{"formula": "Be4SiAs2Se3", "sg": "I-4m2", "case": "temperature: 300", "xc": "Boltzmann equation in r2SCAN", "average lattice thermal conductivity at 300 K (r2SCAN) [W/mK]": 74.4, "smallest eigenvalue of the κL tensor at 300 K (r2SCAN-BTE) [W/mK]": 49.81, "ratio of maximum to minimum directional lattice thermal conductivity at 300 K from the Boltzmann transport equation with the r2SCAN functional": 1.74, "mean relative phonon linewidth at 300 K (BTE, r2SCAN) [%]": 0.23, "relative coherence contribution to the lattice thermal conductivity at 300 K (BTE, r2SCAN) [%]": 0.21}
{"formula": "Ca7Ge2Bi2", "sg": "R-3m", "xc": "r²SCAN", "density [g/cm3]": 3.85, "energy relative to competing phases [meV/atom]": 39, "cohesion energy [eV atom⁻¹]": 3.31}
{"formula": "RbNdTe2", "sg": "R-3m", "case": "temperature: 300", "xc": "r2SCAN+rVV10", "c-axis lattice thermal conductivity at 300 K from the Boltzmann transport equation with r2SCAN [W/mK]": 1.95}
{"formula": "Au4CdP12", "sg": "P21/c", "xc": "r²SCAN", "compression modulus [GPa]": 77}
{"formula": "antifluorite Rh2P", "xc": "r²SCAN", "density [g/cm3]": 9.42, "energy relative to competing phases [meV/atom]": -213, "cohesion energy [eV atom⁻¹]": 5.59, "DOS at EF [per eV per atom]": 0.30, "experiment": "density 9.367 g/cm³ (x-ray)"}
{"formula": "Mg3Ga2Al2B8", "sg": "P-3m1", "xc": "r²SCAN", "average volume per atom [A^3/atom]": 11}
{"formula": "Gd2Mo4O15", "sg": "P-1", "xc": "r²SCAN", "remark": "the magnetic order is undecided", "maximum atomic magnetic moment μ_max [Bohr magnetons]": 6.88, "saturation magnetization [T]": 0.00, "ferromagnetic stabilization energy relative to the lowest competing magnetic order [meV per magnetic atom]": 0.0}
{"formula": "GeTe", "sg": "Pnma", "xc": "r²SCAN", "average volume per atom [A^3/atom]": 30, "experiment": "GeTe (Fm-3m): volume 27.27 Å³/atom (diffraction)"}
{"formula": "HfVF6", "sg": "Fm-3m", "xc": "PBE0", "computed direct band gap [eV]": 4.87, "density [g/cm3]": 4.20}
{"formula": "AgSbO3", "sg": "Fd-3m", "xc": "r²SCAN", "high-frequency dielectric constant": 4.26, "lowest zone-centre optical mode frequency [cm⁻¹]": -39, "ω_max(Γ) with LO–TO splitting [cm⁻¹]": 818}
{"formula": "Y3InTe2", "sg": "Immm", "xc": "G0W0@r2SCAN", "G0W0 electron lifetime at 2 eV [fs]": 7.4, "single-shot GW inelastic MFP of excited electrons at 2 eV [nm]": 3.0, "single-shot GW inelastic MFP of excited electrons at 5 eV [nm]": 0.8, "G0W0 quasiparticle lifetime of holes 2 eV below the Fermi level [fs]": 2.4, "G0W0 hole inelastic mean free path at 2 eV [nm]": 0.6}
{"formula": "NaCu3HfSe4", "sg": "P-43m", "case": "temperature: 900, bands: hse06, carriers: electrons, doping: 19", "xc": "AMSET without the carriers' screening of phonons (r2SCAN's bands fitted to HSE06's, with spin-orbit coupling)", "n-type carrier mobility at 900 K computed with AMSET [cm²/(V s)]": 28, "second-best-axis μn at 900 K computed with AMSET [cm²/(V s)]": 28, "Fröhlich scattering fraction for electrons in the impurity-free crystal at 900 K [%]": 92, "intrinsic electron–polar-phonon scattering rate at 900 K [per ps]": 134.6, "AMSET carrier mobility at an n-type doping level of 10¹⁹ cm⁻³ and T = 900 K [cm²/(V s)]": 23, "electron conductivity σn at 900 K (10¹⁹ electrons/cm³, AMSET) [S/cm]": 37}
{"formula": "GeSbTe3", "sg": "R3m", "xc": "vdW-DF-cx", "magnetization M [Bohr magnetons per atom]": 0.0}
{"formula": "spinel LiTi2O4", "sg": "Fd-3m", "xc": "r²SCAN", "remark": "the magnetic order is undecided", "magnetization M [Bohr magnetons per atom]": 0.1}
{"formula": "Li2ThAs2", "sg": "P-3m1", "xc": "r2SCAN+rVV10", "average volume per atom [A^3/atom]": 22}
{"formula": "Li2GeSiO2N2", "sg": "Pmn21", "xc": "a calculation of effective masses (r2SCAN on HSE06's structure, without spin-orbit coupling)", "remark": "or more", "highest hole effective mass in any crystal direction [mₑ]": 50}
{"formula": "Li4Ag2PoTe2", "sg": "P-3m1", "xc": "r2SCAN+D4", "modulus of rigidity [GPa]": 13, "elastic modulus (E) [GPa]": 35}
{"formula": "Ba2SnSbO6", "sg": "Fm-3m", "xc": "r2SCAN, from the optical spectrum", "plasma frequency ωp of the free electrons [eV]": 3.66}
{"formula": "PF3", "sg": "R3m", "xc": "HSE06", "computed direct band gap [eV]": 7.65}
{"formula": "SrMn3O4", "sg": "P2/m", "xc": "HSE06", "magnetization M [Bohr magnetons per atom]": 0.6}
{"formula": "In2WO4", "sg": "P-3m1", "xc": "HSE06", "magnetization M [Bohr magnetons per atom]": 0.0}
{"formula": "CoO(OH)", "sg": "Pnma", "xc": "r2SCAN+U", "magnetization M [Bohr magnetons per atom]": 0.0}
{"formula": "Al3BO6", "sg": "Pnma", "case": "temperature: 300", "xc": "HSE06", "κL along the highest-κL direction (BTE, HSE06, 300 K) [W/mK]": 17.51, "mean phonon thermal conductivity κph at 300 K for isotopically pure material (Boltzmann transport, HSE06) [W/mK]": 14.78, "four-phonon scattering fraction for heat-carrying phonons at 300 K (BTE, HSE06) [%]": 3.4, "MFP below which phonons contribute 50% of κ_lat at 300 K (HSE06, BTE) [nm]": 37.6, "κL along a at 300 K (HSE06, BTE) [W/mK]": 17.51, "κph,b (300 K, HSE06 BTE) [W/mK]": 12.57}
{"formula": "Gd2Mn2Ni5Cu3", "sg": "Cmc21", "xc": "r²SCAN", "compression modulus [GPa]": 128}